| crystal | symmetry | functional | G [GPa] | modulus of elasticity in tension [GPa] | measured |
|---|---|---|---|---|---|
| SrY2O4 | Pnma | DFT-r2SCAN | 68 | 173 | shear modulus 64 GPa (polycrystal, 99% dense, ultrasonic pulse-echo), Young's modulus 162 GPa (polycrystal, 99% dense, ultrasonic pulse-echo) |